At the PBE level, AgNbSr2O6 (Fm-3m) shows a calculated density of 5.660 g/cm³, a ⟨dNN⟩ of 2.174 angstrom, a cell parameter a of 8.213 angstrom and a ⟨d⟩ from the Ag site to its 6 NNs of 2.136 angstrom.
According to Tersoff (force field), GeSi5 (C2/m) (-0.5% [001] uniaxial strain) has an energy difference ΔE with respect to the unstrained lattice of 0.265 meV per atom and a uniaxial stress σ (positive in tension) of -0.834 GPa.
At the PBE level, ordered Hg0.5Zn0.5Se (P3m1) shows a cell volume per atom of 27.6 Å^3/atom.
According to r²SCAN, chalcopyrite CdGeAs2 ((001)-plane biaxial strain: +0.75%) has an energy difference ΔE with respect to the unstrained lattice of 0.679 meV per atom and an average in-plane stress (tensile positive) of 0.584 GPa.
According to WC, alpha-MoSi2 (I4/mmm) has a DOS within ~0.2 eV of EF of 0.087 states/eV per atom, a Voigt–Reuss–Hill shear modulus of 186.2 GPa, an aggregate Young's modulus Y (VRH) of 431.4 GPa, an energy difference ΔE with respect to the P6222 phase of -27.19 meV per atom, an isotropic Poisson ratio (VRH) of 0.159 and a polycrystalline longitudinal sound velocity of 8.560 km/s. Experimentally, it has a shear modulus of 166.5 GPa (tetragonal, sample density 6.041 g/cm3, about 97% dense), a Young's modulus of 405 GPa (ceramic, approximately 5% porosity) and a Poisson's ratio of 0.15 (single crystal, ultrasonic pulse echo at room temperature).
According to PET-OMat-S (machine-learned potential), ordered Hg0.5Zn0.5Te (P-4m2) ((110)-plane biaxial strain: +1.5%) (remark: without LO-TO splitting) has an ω_max(Γ) of 156 1/cm.
According to r2SCAN+rVV10, a 2D form of W3S5Te has a calculated Eg (direct) of 1.951 eV.
According to PBEsol, ordered W0.75Mo0.25Ge0.25Si1.75 (Pm) ((010)-plane biaxial strain: -1%) has a cell volume per atom of 13.4 Å^3/atom.
According to PET-OMAD-S (machine-learned potential), ordered Sn0.25Ge0.75Se (Cmmm) has a Voigt–Reuss–Hill shear modulus of 28.78 GPa and an aggregate Young's modulus Y (VRH) of 73.35 GPa.
At the PBEsol level, Cu2AgPt (R-3m) (using the NiAgCu2 cell parameters) shows a DOS within ~0.2 eV of EF of 0.300 states/eV per atom, a ⟨vF⟩ of 9.682 10⁵ m/s, a ħω_p (directional average) of 7.789 eV, an in-plane Drude plasma frequency of 8.172 eV, a free-carrier plasma energy in the c direction of 6.960 eV and a ρ × λ (directional average) of 7.955 10⁻¹⁶ Ω m².
According to rigid-ion Morse (force field), ZrO2 (P42/nmc) (+1% uniaxial strain along [001]) (remark: doubtful) has a cell volume per atom of 11.1 Å^3/atom. In experiments on unstrained ZrO2 (P42/nmc), the volume is 11.13 Å³/atom (diffraction).
At the PBE+D3(BJ) level, W3ReS2Se6 (P3m1) shows a formation enthalpy of -0.54 eV atom⁻¹.
According to TPSS, ScAlIn2O6 (R3) (+1.2% biaxial strain in the (10-10) plane) has a calculated E_gap of 2.63 eV.
According to LDA, D022 TiAl3 (I4/mmm) has a frequency of the lowest Γ-point optical mode (negative values denote imaginary frequencies) of 206.8 1/cm.
At the PBE level, NbZr3O8 (I4/mmm) shows an elastic constant C44 of 62.96 GPa, an isotropic Poisson ratio (VRH) of 0.319, a polycrystalline longitudinal sound velocity of 7.749 km/s, a transverse wave speed cT in a polycrystalline solid of 3.993 km/s and a Debye temperature from elastic wave velocities of 598.8 K.
According to PBE, MgSrOS (R3m) (pressure: 4 GPa) has a cell volume per atom of 17.1 Å^3/atom.